Calculated properties

NiSi2 (space group Fm-3m), +1% uniaxial strain along [111]
functional: GFN1-xTB (tight binding)
remark: without LO-TO splitting
highest zone-center phonon: 193 cm⁻¹

BaSrHfTiO6 (space group F-43m, #216)
functional: DFT-PBE
remark: without LO-TO splitting
highest zone-center phonon: 787 cm⁻¹

alpha-quartz silicon(IV) oxide (space group P3121, #152), +1.5% biaxial strain in the (0001) plane
functional: Tersoff (force field)
remark: without LO-TO splitting
highest zone-center phonon: 1220 cm⁻¹
experimental value: unstrained SiO2 (P3221): highest zone-centre phonon 1157 cm⁻¹ (1.5 K, infrared reflectivity fit)

ordered GaAs0.5Sb0.5 (space group Pmn21, #31)
functional: DFT (r2SCAN)
remark: without LO-TO splitting
highest zone-center phonon: 258 cm⁻¹

Pb2ZrSnO6 (space group P4mm, #99)
functional: MACE-MPA-0 (machine-learned potential)
remark: without LO-TO splitting
highest zone-center phonon: 683 cm⁻¹

Zr2Rh4AlSb (space group R-3m, #166)
functional: DFT-PBEsol
remark: without LO-TO splitting
highest zone-center phonon: 337 cm⁻¹

Ti2NbN3 (space group Immm, #71)
functional: MACE-MPA-0 (machine-learned potential)
remark: without LO-TO splitting
highest zone-center phonon: 522 cm⁻¹

Sr3Zr2HfO9 (space group P-3m1, #164)
functional: MACE-MPA-0 (machine-learned potential)
remark: without LO-TO splitting
highest zone-center phonon: 806 cm⁻¹

tetragonal SrC2 (space group I4/mmm), -3% uniaxial strain along [110]
functional: PBEsol+D4
remark: without LO-TO splitting
highest zone-center phonon: 1866 cm⁻¹
experimental value: unstrained SrC2 (I4/mmm): highest zone-centre phonon 1847 cm⁻¹ (powder, Raman)

zinc-blende aluminium antimonide
functional: DFT-PBE
remark: without LO-TO splitting
highest zone-center phonon: 305 cm⁻¹
experimental value: highest zone-centre phonon 319 cm⁻¹ (infrared reststrahlen reflectivity)

ordered CdBr1.5I0.5 (space group P-6m2, #187)
functional: DFT (LDA)
remark: without LO-TO splitting
highest zone-center phonon: 196 cm⁻¹

rhombohedral sodium hexafluoroarsenate(V) (space group R-3, #148)
functional: DFT-PBEsol
remark: without LO-TO splitting
highest zone-center phonon: 669 cm⁻¹

WRe (space group Cmmm, #65), +2% biaxial strain in the (100) plane
functional: DFT (r2SCAN)
remark: doubtful: differences from other cells or methods may come from unequal k-meshes, smearings or other settings; without LO-TO splitting
highest zone-center phonon: 181 cm⁻¹

KNaH2S2 (space group Pm, #6), -1.5% biaxial strain in the (001) plane
functional: DFT (r2SCAN)
remark: without LO-TO splitting
highest zone-center phonon: 2650 cm⁻¹

TiN (titanium(III) nitride) (space group Fm-3m, #225), on the lattice of ZrN
functional: DFT (r2SCAN)
remark: without LO-TO splitting
highest zone-center phonon: 255 cm⁻¹

W3Mo3PtAg (space group Pmmm, #47)
functional: PET-MAD-S 1.6 (machine-learned potential)
remark: without LO-TO splitting
highest zone-center phonon: 220 cm⁻¹

Ga2Al2PSb3 (space group Pm, #6), +2.25% biaxial strain in the (001) plane
functional: DFT-PBEsol
remark: without LO-TO splitting
highest zone-center phonon: 374 cm⁻¹

LaY2GaO6 (space group P3m1, #156)
functional: MACE-MPA-0 (machine-learned potential)
remark: without LO-TO splitting
highest zone-center phonon: 560 cm⁻¹

ordered Ga0.5Al0.5N (space group P3m1, #156)
functional: revPBE
remark: without LO-TO splitting
highest zone-center phonon: 675 cm⁻¹

Hf3Si3N8 (space group Pm)
functional: PET-OMat-S (machine-learned potential)
remark: without LO-TO splitting
highest zone-center phonon: 950 cm⁻¹

trigonal elemental selenium, -0.8% biaxial strain in the (0001) plane
functional: PBEsol+D3
remark: without LO-TO splitting
highest zone-center phonon: 200 cm⁻¹
experimental value: unstrained Se (trigonal, P3121): highest zone-centre phonon 237 cm⁻¹ (A1 Raman)

HfSi5N8 (space group R-3m, #166)
functional: DFT (r2SCAN)
remark: without LO-TO splitting
highest zone-center phonon: 958 cm⁻¹

InGaAlP3 (space group P3m1)
functional: PET-OMat-S (machine-learned potential)
remark: without LO-TO splitting
highest zone-center phonon: 426 cm⁻¹

Sn2GeSi (space group P3m1), at 1.5 GPa
functional: PET-OMat-S (machine-learned potential)
remark: without LO-TO splitting
highest zone-center phonon: 331 cm⁻¹

Cd3HgS3Se (space group P3m1, #156)
functional: SevenNet-0 (machine-learned potential)
remark: without LO-TO splitting
highest zone-center phonon: 266 cm⁻¹

WMoS3Te (space group P3m1, #156), -1.5% biaxial strain in the (0001) plane
functional: PBE+D3(BJ)
remark: without LO-TO splitting
highest zone-center phonon: 459 cm⁻¹

Ti3TaSi2Ge2 (space group Pmmm)
functional: PET-OMAD-S (machine-learned potential)
remark: without LO-TO splitting
highest zone-center phonon: 377 cm⁻¹

Na2FI (space group R-3m, #166)
functional: DFT-PBEsol
remark: without LO-TO splitting
highest zone-center phonon: 211 cm⁻¹

ordered Cd0.5Zn0.5O (space group Pmc21, #26)
functional: PET-OMat-S (machine-learned potential)
remark: without LO-TO splitting
highest zone-center phonon: 499 cm⁻¹

orthorhombic BaI2 (space group Pnma)
functional: DFT-PBE
remark: without LO-TO splitting
highest zone-center phonon: 99 cm⁻¹

ordered Hf0.5Zr0.5O2 (space group I-4m2, #119), +4.5% shear strain between [110] and [001]
functional: r²SCAN+D3(BJ)-ATM
remark: without LO-TO splitting
highest zone-center phonon: 640 cm⁻¹

ThOs2B2 (space group Fddd, #70), +1% biaxial strain in the (010) plane
functional: DFT-PBEsol
remark: without LO-TO splitting
highest zone-center phonon: 795 cm⁻¹